DFT results

At the DFT-PBE level, the (11-20) surface of Ti2C (R-3m) (7.7 Å film) shows a mean distance to the nearest neighbour of 2.065 Å, a distance between the film's outermost nuclei of 6.136 Å and a shortest distance between two atoms of 2.014 Å.
According to r2SCAN+rVV10, a two-dimensional crystal of 3R-MoSSe (No. 160) (1 ML) (remark: doubtful) has an ionization potential of 5.49 eV.
According to r2SCAN+SOC, the (10-10) Hf2CN surface (No. 164) (thickness t = 11.0 Å) (remark: doubtful: it includes the strain energy of another functional's geometry) has a surface energy of 2.68 J/m2.
According to DFT-PBEsol, ordered Si0.5Ge2.5N4 (No. 82) has an electron effective mass of 0.26 m_e.
At the SCAN level, the neutral aluminum vacancy in ordered Ga0.75Al0.25N (No. 38) (32-atom supercell) (remark: doubtful) shows a net spin moment of the cell of 2.999 μB.
According to DFT (LDA), LiMg2Ga (No. 225) has a lattice constant a of 6.530 Å. Measurements on it find a = 6.569 Å (diffraction).
According to MACE-MPA-0 (machine-learned potential), the (11-20) CdPb surface (No. 166) (thickness t = 6.8 Å) has a surface energy of 0.29 J/m2.
According to PBEsol+D3(BJ), β-gallium nitride has a longitudinal speed of sound in a polycrystal of 7.542 km/s, a transverse speed of sound in a polycrystal of 4.072 km/s and an elastic Debye temperature of 596.5 K. As measured, GaN (P63mc) has a longitudinal speed of sound of 7.8 km/s (from the single-crystal elastic constants) and a transverse speed of sound of 4.444 km/s (single crystal, average of measured single-crystal elastic constants). As measured, GaN (wurtzite, P63mc) has a Debye temperature of 600 K.
At the DFT-PBE level, lithium aluminate (LiAlO2) (No. 92) shows a calculated widest gap near the Fermi level of 4.794 eV and a calculated gap between filled and empty levels of 4.794 eV.
According to DFT-PBEsol, the (100) ordered In0.5Ga0.5S0.5Te0.5 surface (No. 31) (thickness t = 4.1 Å) has a surface energy of 0.18 J/m2.
According to PBE+D3(BJ), tellurium substituting for arsenic (site 4 of 4) in ordered Ga0.2Al0.8As0.8Sb0.2 (No. 8) (1 of 12 replaced) (remark: doubtful: it includes the strain energy of another functional's geometry) has a substitution energy of 1.09 eV.
According to DFT-PBE, Ru2Pt (No. 71) has a density of states within about 0.2 eV of the Fermi level of 0.845 states/eV per atom and a mean Fermi velocity of 4.702 10⁵ m/s.
At the DFT (LDA) level, a neutral Fe vacancy in FeAs2 (Pnnm) (24-atom cell, As-rich) (remark: doubtful: it includes the strain energy of another functional's geometry) shows a formation energy of 1.40 eV.
At the rVV10 level, SnSSe (No. 187) shows a lattice constant a of 3.839 Å, a lattice constant c of 11.47 Å, a density of 5.212 g/cm³, a mean distance to the nearest neighbour of 2.800 Å and a mean distance from Sn to its 6 nearest neighbours of 2.800 Å.
At the DFT-PBEsol level, aluminum substituting for zinc in ZnN2O6 (No. 205) (1 of 4 replaced) shows a lattice constant a of 7.399 Å, a mean distance from the doped site to its 6 nearest neighbours of 1.904 Å and a change in volume per atom of -3.968 %.
According to HSE06@PBE, a two-dimensional crystal of arsenic telluride (As2Te3) (No. 12) (N = 4 layers) has an ionization potential of 4.90 eV.
At the DFT (LDA) level, ordered Hg0.4Zn0.6S0.8Se0.2 (No. 44) shows a lowest optical phonon at the zone centre (negative if imaginary) of 25.37 cm⁻¹.
According to DFT (LDA), the (11-20) ordered Ge0.25Si0.75 surface (No. 156) (slab thickness 3.9 Å, H-passivated) (remark: doubtful: it includes the strain energy of another functional's geometry) has a surface energy relative to the bulk and H2 molecules of 0.075 J/m².
According to PBE+D4, silver at a substitutional site in fcc indium (1 of 27 replaced) has a density of states within about 0.4 eV of the Fermi level of 0.451 states/eV per atom.
At the DFT-PBEsol level, a neutral Ag vacancy (next to 6 Ag, 2 Au and 4 Pd) in PdAuAg2 (Pmm2) (32-atom cell, from the pure elements) shows a formation energy of 1.09 eV.
According to DFT-PBEsol, L12 Ag3Au (No. 221) has a bulk modulus of 133 GPa.
At the PBE+D3(BJ) level, the (110) ordered HgSe0.5Te0.5 surface (No. 26) (thickness t = 7.8 Å) shows an ionization potential of 5.09 eV.
According to HSE06@PBE, the (10-10) WZ aluminum arsenide surface (thickness t = 3.5 Å) has an electron affinity of 2.97 eV. As measured, AlAs (F-43m) has an electron affinity of 3.5 eV (300 K).
At the GFN1-xTB (tight binding) level, Al4As3P (P-43m) shows a bulk modulus of 69 GPa.
At the DFT (LDA) level, vanadium substituting for molybdenum (site 1 of 3) in WMo6C7 (No. 187) (doped with 16.7% vanadium) shows a density of states within about 0.4 eV of the Fermi level of 0.326 states/eV per atom.
According to DFT-PBEsol, a (001)-oriented film of molybdenum (Mo) (thickness ≈ 8 Å, Nb substituted for the outermost Mo) has a work function of 3.93 eV.
At the AM05 level, the (101) tetragonal BaZn2As2 surface (thickness t = 11.7 Å) shows an ionization potential of 4.24 eV.
According to optB88-vdW, aluminum antimonide (AlSb) (No. 216) has a volume of 30.3 Å³/atom. Measurements on AlSb (F-43m) find a volume of 28.86 Å³/atom (diffraction).
At the MACE-MPA-0 (machine-learned potential) level, NaTa2O6 (No. 227) shows a shear modulus (Hill average) of 55.74 GPa, a Young's modulus (Hill average) of 138.0 GPa, an elastic constant C11 of 145.5 GPa, an elastic constant C12 of 58.87 GPa, an elastic constant C44 of 65.99 GPa and a highest zone-centre vibration of the computed cell of 821.5 cm⁻¹.
At the DFT-PBE level, the (10-10) face of titanium aluminide (TiAl) (No. 164) (thickness t = 10.2 Å) shows a work function of 4.03 eV.
At the rev-vdW-DF2 level, a two-dimensional crystal of Fe2PCl (No. 99) (N = 2 layers) shows a density of states within about 0.2 eV of the Fermi level of 0.676 states/eV per atom, a spin polarisation near the Fermi level of -21.53 % and a largest spin moment on one atom of 2.147 μB.
At the DFT-PBEsol level, LuZr (No. 8) shows a calculated band gap of 0.00 eV.